DFT results

Compound	Space group	Method	Magnetization M [μ_B/atom]	measured
LaOs2As2	I4/mmm	DFT-r2SCAN	0.0	-
SnFe3	Pm-3m	DFT-r2SCAN	2.0	SnFe3 (P63/mmc): net moment 1.7 μB/atom (at 2 K, by SQUID magnetometry, on a single crystal)